Simulation summary

Within PBE, LiO4I (space group I41/a) (remark: doubtful) is found to have a hole mass (harmonic mean over directions) of 8.472 m_e.
Within PBEsol, orthorhombic ordered SnZr0.5Ti0.5O3 (space group Pmm2, No. 25) is found to have a lowest optical phonon at the zone centre (negative if imaginary) of -64.26 cm⁻¹.
Within HSE03, tetragonal CuLaOSe (space group P4/nmm, No. 129) (+1% biaxial strain in the (001) plane) is found to have a calculated band gap of 2.47 eV. In experiments on unstrained CuLaOSe (ZrCuSiAs type, P4/nmm), the band gap is 2.8 eV.
Within PBE, orthorhombic ordered Zr0.5Ti0.5MoSi2 (space group Pmm2, No. 25) is found to have a volume of 15.8 Å³ per atom.
Within PET-OMAD-S (machine-learned potential), wurtzite GaP (space group P63mc) is found to have a volume of 20.1 Å³ per atom. Measurements on GaP (F-43m) find a volume of 20.24 Å³/atom (diffraction).
trigonal BGaNP (space group P3m1, No. 156) was studied in PBEsol, where its elastic Debye temperature equals 752.5 K.
A two-dimensional crystal of Se4TaW was studied in PBE, where its work function equals 5.29 eV.
trigonal Co5Ru (space group P-3m1, No. 164) (-3.6% biaxial strain in the (0001) plane) was studied in LDA, where its net magnetic moment equals 1.21 μB per atom.
Within HSE06, cubic AuCl6Na2Y (space group Fm-3m, No. 225) (at 2 GPa) is found to have a calculated band gap of 3.08 eV.
Within GFN1-xTB (tight binding), Ge2Si3C5 (space group P3m1) is found to have a volume of 11.7 Å³ per atom.
trigonal CoNiRuSi6 (space group P3m1, No. 156) was studied in LDA, where its density of states within about 0.2 eV of the Fermi level equals 0.363 states/eV per atom.
tetragonal ordered Sn0.5Ge0.5Te (space group P4/mmm, No. 123) (+2% biaxial strain in the (001) plane) was studied in vdW-DF2 (remark: doubtful: so small a gap may close between the k-points), where its calculated band gap equals 0.06 eV.
monoclinic Al2In4N5P (space group Cm, No. 8) was studied in PET-OMAD-S (machine-learned potential), where its formation energy equals -0.32 eV per atom.
hexagonal CoCu (space group P63/mmc, No. 194) (+1.6% uniaxial strain along [1-100]) was studied in PBE, where its density of states within about 0.2 eV of the Fermi level equals 0.992 states/eV per atom, its mean Fermi velocity equals 3.200 10⁵ m/s, its spin polarisation near the Fermi level equals -65.42 % and its largest spin moment on one atom equals 1.575 μB.
Within rVV10, trigonal Ge2Te5Y2 (space group P-3m1, No. 164) is found to have a mean electron effective mass of 0.18 electron masses.
Within PET-OMAD-S (machine-learned potential), orthorhombic ordered ZnS0.2Se0.6Te0.2 (space group Imm2, No. 44) is found to have a shear modulus (Hill average) of 28.01 GPa, a Young's modulus (Hill average) of 72.96 GPa, a Poisson's ratio (Hill average) of 0.302, a longitudinal speed of sound in a polycrystal of 4.330 km/s, a transverse speed of sound in a polycrystal of 2.304 km/s and an elastic Debye temperature of 270.4 K.
Within HSEsol, tetragonal CdCu2S4Ti (space group I-42m, No. 121) (-2.25% biaxial strain in the (110) plane, other dimensions held) is found to have a calculated band gap of 1.69 eV.
ZnSO4 (space group F-43m) was studied in PBE, where its calculated smallest direct gap equals 4.244 eV.
tetragonal ordered Hf0.5Ti0.5GeO4 (space group I-4, No. 82) was studied in AM05, where its calculated band gap equals 2.58 eV.
HgZnTe2 (space group P3m1) (+1.5% uniaxial strain along [0001]) was studied in PET-OMat-S (machine-learned potential), where its lowest optical phonon at the zone centre (negative if imaginary) equals 29.38 cm⁻¹.
Within HSE06, trigonal F6PtRb2 (space group P-3m1, No. 164) is found to have a calculated smallest direct gap of 4.776 eV.
cubic perovskite BaMoO3 was studied in PBEsol, where its density equals 7.224 g/cm³, its mean distance to the nearest neighbour equals 2.173 Å, its lattice constant a equals 4.014 Å and its mean distance from the Ba site to its 12 nearest neighbours equals 2.838 Å. Measurements on it find a density of 7.079 g/cm³ (perovskite type, X-ray cell volume) and a = 4.04 Å (perovskite type).
Within PBEsol, cubic Li (space group Fm-3m, No. 225) (+1% biaxial strain in the (111) plane) is found to have a volume of 20.5 Å³ per atom. In the lab, unstrained Li (Fm-3m) shows a volume of 21.35 Å³/atom (diffraction).
orthorhombic GeMoSi (space group Pnma, No. 62) was studied in PBEsol, where its longest distance from Ge to its first shell of neighbours equals 2.970 Å.
Within PBEsol, CdAl (space group Fd-3m) is found to have a mean Fermi velocity of 12.69 10⁵ m/s, an elastic constant C11 of 55.30 GPa, an elastic constant C12 of 66.32 GPa and an elastic constant C44 of 16.53 GPa.
cubic Al2CCoTi3 (space group Fd-3m, No. 227) was studied in PBE, where its net magnetic moment equals 0.00 μB per atom.
Within PET-OMAD-S+D3(BJ) (machine-learned potential), tetragonal AlN7Sc4Y2 (space group I4mm, No. 107) is found to have a lowest optical phonon at the zone centre (negative if imaginary) of -205.7 cm⁻¹.
Within PBE, monoclinic ordered Ge2.5Si0.5N4 (space group Pm, No. 6) (-1% uniaxial strain along [001]) is found to have a lattice constant a of 8.042 Å, a lattice constant b of 3.082 Å, a lattice constant c of 7.969 Å, a density of 4.863 g/cm³, a mean distance to the nearest neighbour of 1.817 Å and a shortest distance from Ge to its first shell of neighbours of 1.833 Å.
monoclinic ordered Zr0.5Ti0.5Si0.5Ge0.5 (space group Pm, No. 6) was studied in LDA, where its lattice constant a equals 5.151 Å, its lattice constant b equals 3.708 Å, its lattice constant c equals 6.749 Å, its density equals 6.179 g/cm³, its mean distance to the nearest neighbour equals 2.553 Å and its β of the conventional cell equals 90.94 °.
Within PBE, Sr3Hf2SnO9 (space group P4/mmm) (+1.8% shear strain between [110] and [001]) is found to have a mean distance to the nearest neighbour of 2.226 Å, a shortest distance from O to its first shell of neighbours of 2.045 Å and a longest distance from O to its first shell of neighbours of 2.068 Å.
Within GLLB-SC, WMoSe4 (space group P-6m2) (+2% biaxial strain in the (0001) plane, other dimensions held) is found to have a hole mass (harmonic mean over directions) of 0.853 m_e.
Within PBE, Ga4TeSeS2 (space group Fmm2) (remark: doubtful: it includes the strain energy of another functional's geometry) is found to have a formation energy of -0.46 eV per atom.